{"compound": "cubic pyrochlore Ca2Os2O7", "method": "DFT (r2SCAN)", "calculated direct gap Eg^dir [eV]": 0.69, "measured": "Ca2Os2O7 (weberite, orthorhombic, Imma): band gap = 0.24 eV (20 K, optical reflectance)"}
{"compound": "PaNiGe", "space_group": "F-43m", "method": "DFT (r2SCAN)", "largest local moment [μ_B]": 0.44, "saturation magnetization [T]": 0.14, "spin polarization ratio at the Fermi energy (absolute value) [%]": 5, "energy advantage of parallel spin alignment over the best alternative arrangement [meV per magnetic atom]": 9.5}
{"compound": "chalcopyrite CuAlS2", "space_group": "I-42d", "method": "DFT (r2SCAN)", "density [g/cc]": 3.50, "E_compound − E_competing phases [meV atom⁻¹]": -62, "cohesive energy (E_coh) [eV/atom]": 4.32, "measured": "density = 3.47 g/cm³ (chalcopyrite)"}
{"compound": "CsFe2O4", "space_group": "P1", "method": "hybrid DFT (HSE06)", "magnetic moment [μB per atom]": 0.00}
{"compound": "FeNiBe2", "space_group": "P4/mmm", "method": "DFT (r2SCAN)", "largest local moment [μ_B]": 2.37, "saturation magnetization [T]": 0.68, "spin polarization ratio at the Fermi energy (absolute value) [%]": 39, "energy advantage of parallel spin alignment over the best alternative arrangement [meV per magnetic atom]": 35}
{"compound": "ferroelectric sodium nitrite", "method": "the RPA on the volume (on PBEsol's orbitals)", "equilibrium volume V0 within the random phase approximation (RPA) [Å³/atom]": 13.07, "measured": "volume = 13.83 Å³/atom (diffraction)"}
{"compound": "LaH3", "space_group": "Fm-3m", "method": "DFT (r2SCAN)", "bulk modulus B0 [GPa]": 81, "measured": "bulk modulus = 90 GPa"}
{"compound": "LiZr5Sb3", "space_group": "P63/mcm", "method": "DFT-PBE", "density [g/cc]": 7.25, "E_compound − E_competing phases [meV atom⁻¹]": 67, "cohesive energy (E_coh) [eV/atom]": 5.11, "electronic density of states at the Fermi level N(EF) [per eV per atom]": 0.68}
{"compound": "potassium chromite (KCrO2)", "space_group": "P6_3/mmc", "method": "PBEsol+DMFT at 600 K", "proportion of states on the magnetic ions at that gap's poorer edge [%]": 76}
{"compound": "Pa3BiN", "space_group": "Pm-3m", "method": "DFT (r2SCAN)", "shear modulus [GPa]": 36, "Young's modulus (Y) [GPa]": 99}
{"compound": "HgGa2Se4", "space_group": "I-42m", "method": "an optimally tuned hybrid with spin-orbit coupling", "calculated electronic band gap [eV]": 1.83, "measured": "HgGa2Se4 (defect chalcopyrite, I-4): band gap = 1.95 eV (298 K)"}
{"compound": "Na3Al2F9", "space_group": "R-3m", "method": "DFT (r2SCAN)", "E_form [eV/atom]": -3.47}
{"compound": "K2P4O11", "space_group": "C2", "method": "G0W0 from r2SCAN, before the exciton", "calculated QP gap Eg (G₀W₀, no e–h interaction) [eV]": 9.42}
{"compound": "Hf3Ir2Pt7", "space_group": "P4/mmm", "method": "DFT (r2SCAN)", "calculated electronic band gap [eV]": 0.00}
{"compound": "C15 GdFe2", "space_group": "Fd-3m", "method": "DFT-PBE", "E_form [eV/atom]": -0.07, "measured": "formation enthalpy = -34.79 kJ/mol (298 K, solution calorimetry in molten Al)"}
{"compound": "Nb3Ni4Ge2Sb2", "space_group": "Pmm2", "method": "DFT (r2SCAN)", "magnetic moment [μB per atom]": 0.00}